First-principles data

titanium dioxide-II, (001) face, 9.8 Å film by DFT-PBEsol => electron affinity 4.48 eV; vs measured: TiO2 (rutile, P42/mnm): electron affinity 3.9 eV (approximate)
rutile-type calcium bromide in P42/mnm, (001) face, 11.0 Å film by DFT-PBE => electron affinity 2.18 eV
GaAl5P2As4 in Cm, (010) face, 6.0 Å film by RPBE => electron affinity 4.76 eV
Bi2Sb2Se3Te3 in C2/m, atomically thin sheet, 1 layer by PBE+D4 => electron affinity 4.52 eV
ordered BiBr0.5I2.5 in Cm, atomically thin sheet, 4 layers by r²SCAN+rVV10 (remark: doubtful) => electron affinity 4.32 eV
Cd3ZnS2Se2 in Cm, (010) face, 4.1 Å film by DFT (LDA) => electron affinity 3.58 eV
Sb2S3 in C2/m, sheet, 2 layers by DFT-r2SCAN => electron affinity 4.76 eV
2H-silicon carbide in P63mc, (10-10) face, 13.3 Å film, hydrogen-capped by SCAN => electron affinity 2.17 eV
hafnium oxide, (100) slab, about 10 Å thick by LAK => electron affinity 2.96 eV
CuTeBr in Fddd, atomically thin sheet, 2 layers by rev-vdW-DF2 => electron affinity 4.31 eV
Si3C2Ge in C2221, (110) surface, 13.7 Å film by DFT-PBE => electron affinity 4.09 eV
GaAl2Sb3 in P3m1, (11-20) surface, 4.4 Å film by DFT-PBE => electron affinity 3.73 eV
Zn3S2Se in Imm2, (100) surface, 7.7 Å film by DFT (LDA) => electron affinity 3.94 eV
diaspore (HAlO2) in Pnma, (010) face, 5.7 Å film by DFT-r2SCAN => electron affinity 2.38 eV
SnPt2S6, Br substituting for S (next to 1 Pt and 2 Sn) in a sheet, 1 in 18 by HSE03 => electron affinity 4.52 eV
HfPtS4 in P2/m, atomically thin sheet, 2 layers by PBE+D3(BJ) => electron affinity 5.11 eV
ordered Ga0.5Al0.5As in Cm, (010) face, 10.0 Å film by DFT (LDA) => electron affinity 4.02 eV
thortveitite-type cadmium pyroarsenate, (110) face, 5.6 Å film by HSE06@PBE => electron affinity 5.20 eV
BeZnO2 in I-42d, (110) face, 9.0 Å film by DFT-PBEsol => electron affinity 3.64 eV
In4AlAs5 in Cm, (010) surface, 4.3 Å film by DFT-HSE06 => electron affinity 3.31 eV
In2NP in P3m1, (11-20) face, 7.8 Å film by LAK => electron affinity 4.58 eV
α-lead fluoride in Pnma, (001) face, 11.5 Å film by DFT (LDA) => electron affinity 2.26 eV
Na4H3F in P4/mmm, (110) face, 7.1 Å film by HSE06@PBE => electron affinity 0.72 eV
zincblende Si0.5Ge0.5, (110) face, 7.8 Å film, hydrogen-capped by DFT-PBEsol => electron affinity 3.40 eV
cubic aluminum arsenide, (110) face, 12.0 Å film by DFT-PBEsol => electron affinity 4.45 eV; vs measured: AlAs (zincblende, F-43m): electron affinity 3.5 eV (298 K)
HfMoO5 in Pmn21, (100) face, 7.7 Å film by DFT-PBEsol => electron affinity 4.96 eV
Ga3AsSb2 in Imm2, (100) face, 8.4 Å film by DFT-PBEsol => electron affinity 4.00 eV
ordered NbAs0.5P0.5 in Imm2, (010) face, 3.4 Å film by DFT-PBEsol => electron affinity 4.86 eV
HfPtS2Se2 in Pm, sheet, 2 layers by HSE06@PBE (remark: doubtful) => electron affinity 5.38 eV
B1 barium oxide, (001) face, 13.7 Å film by DFT-r2SCAN => electron affinity 0.70 eV; vs measured: BaO (Fm-3m): electron affinity 0.57 eV (powder, quoted from Tsou and Hensley)
half-Heusler ScNiSb, (110) face, 8.5 Å film by DFT-PBE => electron affinity 3.71 eV
orthorhombic thallium iodide, atomically thin sheet, 2 layers by DFT (LDA) => electron affinity 3.05 eV; vs measured: TlI (Cmcm): electron affinity 3 eV (p-type)